DFT results

HSE gives Cu2ZnGeTe3S (space group #8) a volume of 25.1 Å³/atom.

HSE predicts that ordered Sn0.2Ge0.8O2 (space group #2) has a volume of 9.8 Å³/atom.

r²SCAN gives HgBeTe2 (space group I-42d) a volume of 28.2 Å³/atom.

r²SCAN predicts that Ni3Rh2 (space group Immm) has a volume of 12.1 Å³/atom.

r2SCAN+rVV10 predicts that FeSbS (space group #14) has a volume of 16.3 Å³/atom. In experiments on it, the volume is 16.63 Å³/atom (diffraction).

r2SCAN+rVV10 predicts that BaPbO3 (space group #74) has a volume of 15.6 Å³/atom. Experiment gives it a volume of 15.44 Å³/atom (diffraction).

HSE gives SnVO4 (space group #109) a volume of 10.8 Å³/atom.

r2SCAN+U predicts that orthorhombic NaMnO2 has a volume of 10.8 Å³/atom. As measured, it has a volume of 10.84 Å³/atom (diffraction).

r²SCAN predicts that ScWSi (space group #189) has a volume of 16.8 Å³/atom.

r²SCAN predicts that Ca3V4O13 (space group #15) has a volume of 14.3 Å³/atom.

r2SCAN+U gives Cu3Mo2O9 (space group #62) a volume of 13.9 Å³/atom. When it is measured, the volume is 13.74 Å³/atom (diffraction).

r2SCAN+rVV10 predicts that antifluorite Na2S (space group Fm-3m) has a volume of 22.7 Å³/atom. As measured, Na2S (Fm-3m) has a volume of 23.39 Å³/atom (diffraction).

DFT-LDA gives MgZrN2 (space group #141) a volume of 11.0 Å³/atom.

r2SCAN+rVV10 gives Ca2Ga2S5 (space group P-3m1) a volume of 22.5 Å³/atom.

r2SCAN+U+rVV10 gives Cu8V7WO32 (space group #1) a volume of 10.8 Å³/atom.

HSEsol gives rutile SnO2 a volume of 11.8 Å³/atom. As measured, it has a volume of 11.92 Å³/atom (diffraction).